First-principles data

Within DFT-LDA, Rb$_3$Cr$_3$Se$_2$S$_4$ (space group P1, No. 1) (remark: doubtful: it includes the strain energy of another functional's geometry) is found to have an alloy formation enthalpy from the R3m parent compounds RbCrSe$_2$ and RbCrS$_2$ of 8.557 meV atom⁻¹. Within AK13, KNa$_2$P (space group Pmmn, No. 59) (+0.75% biaxial strain in the (001) plane) is found to have a calculated band gap of 3.21 eV. Ti$_2$HfNbC$_4$ (space group P4mm, No. 99) was studied in r²SCAN, where its electron-phonon resistivity at 300 K equals 20.7 uOhm cm. Within GGA-PBEsol, Al6PAs5 (space group P3m1) is found to have a lowest ω$_{opt}$(Γ) (< 0 if imaginary) of 44.22 1/cm, an average κ$_L$ at room temperature of 40.88 W/(m K), a lattice thermal conductivity perpendicular to the c axis at room temperature of 46.78 W/(m K) and an orientation-averaged phonon thermal conductivity at room temperature for isotopically pure material of 40.88 W/(m K). MgCd$_2$Zn$_3$S$_6$ (space group P3m1, No. 156) was studied in r²SCAN, where its hole conductivity effective mass (directional harmonic mean) equals 0.618 m_0. YSc$_3$Al$_2$N$_6$ (space group P2/m, No. 10) was studied in SevenNet-0+D3(BJ) (machine-learned potential), where its modulus of rigidity (Hill average) equals 119.0 GPa, its E$_{Hill}$ equals 304.3 GPa, its isotropic Poisson ratio (VRH) equals 0.279, its longitudinal sound velocity v$_l$ (polycrystalline) equals 9.216 km s⁻¹, its polycrystalline transverse sound velocity equals 5.103 km s⁻¹ and its θ$_D$ from elastic constants equals 762.0 K. Within TM, γ-molybdenum monocarbide (space group P$\bar{6}$m2, No. 187) is found to have an average DOS within approximately ±0.2 eV of the Fermi level of 0.205 states/eV per atom and an avg. Fermi velocity v$_F$ of 5.672 10⁵ m/s. Ag$_2$CdSiO$_4$ (space group I$\bar{4}$2m, No. 121) was studied in SevenNet-0 (machine-learned potential), where its lowest ω$_{opt}$(Γ) (< 0 if imaginary) equals 28.34 1/cm. Within GGA-PBEsol, antifluorite rubidium selenide (remark: without LO-TO splitting) is found to have a top zone-centre optical mode of 100 1/cm. Within r²SCAN, Ba$_5$SSe$_4$ (space group Immm, No. 71) is found to have a formation energy per atom of -2.40 eV atom⁻¹. Experimentally, Ba3Sn2S7 (monoclinic, P21/c) has a density of 4.12 g/cm³ (directly measured density). Ba$_3$Sn$_2$S$_7$ (space group I4/mmm, No. 139) was studied in r²SCAN, where its ρ$_{calc}$ equals 4.500 g/cm3, its average distance from each atom to its closest neighbor equals 2.690 Å, its a equals 5.035 Å, its lattice parameter c equals 25.44 Å and its ⟨d$_{NN}$⟩ (Sn site, 6-fold coordination) equals 2.547 Å. In experiments on unstrained CdCN2 (R-3m), the volume is 13.10 Å³/atom (diffraction). Within HISS, cadmium cyanamide (space group I$\bar{4}$2d, No. 122) (+1.5% biaxial strain in the (100) plane) is found to have an average volume per atom of 16.7 Å³/atom. Within r2SCAN+D3(BJ), HfSeTe (space group P3m1, No. 156) (at 3 GPa) is found to have an average volume per atom of 25.7 Å³/atom. Within GGA-PBEsol, ScTiP$_2$ (space group R$\bar{3}$m, No. 166) (at 15 GPa) is found to have a lowest ω$_{opt}$(Γ) (< 0 if imaginary) of 252.5 1/cm. Within r²SCAN, PbGe$_3$Si (space group Imm2, No. 44) (-3% uniaxial strain along [010]) is found to have an a of 4.157 Å, a b lattice parameter of 4.014 Å, a lattice parameter c of 30.05 Å, a ρ$_{calc}$ of 6.003 g/cm3, an average distance from each atom to its closest neighbor of 2.495 Å and a minimum distance from Ge to its nearest neighbors of 2.423 Å. Sr$_3$Ti$_2$GeO$_9$ (space group P$\bar{3}$m1, No. 164) was studied in r²SCAN, where its formation energy per atom equals -3.14 eV atom⁻¹. Cd$_2$Zn$_6$S$_5$Se$_3$ (space group P3m1, No. 156) was studied in GGA-PBEsol, where its bulk elastic modulus equals 67 GPa. Within r²SCAN, lanthanum lutetium oxide (space group P$\bar{6}$m2, No. 187) is found to have a formation energy per atom of -3.49 eV atom⁻¹. Ag5In (space group P-6m2) was studied in r²SCAN, where its a equals 2.984 Å, its lattice parameter c equals 14.27 Å, its ρ$_{calc}$ equals 9.870 g/cm3 and its average distance from each atom to its closest neighbor equals 2.907 Å. Within r2SCAN+SOC, Cu2Ti (space group Cmcm) is found to have an average volume per atom of 13.1 Å³/atom. Within BLYP, In$_3$Al$_2$GaP$_6$ (space group C2/m, No. 12) is found to have an average volume per atom of 20.4 Å³/atom. TaZr$_4$TiN$_6$ (space group P4mm, No. 99) was studied in PET-OMat-S (machine-learned potential), where its modulus of rigidity (Hill average) equals 123.9 GPa, its E$_{Hill}$ equals 319.2 GPa, its elastic constant C$_{11}$ equals 416.8 GPa, its elastic constant C$_{12}$ equals 224.2 GPa, its elastic constant C$_{13}$ equals 130.4 GPa and its elastic constant C$_{33}$ equals 458.9 GPa. Ni2GaSi (space group P63/mmc) was studied in GGA-PBEsol, where its average volume per atom equals 12.1 Å³/atom. Within PBEsol+SOC, CoCu7 (space group Fm-3m) (remark: not the ground state) is found to have a total magnetic moment per atom of 0.11 μB/atom.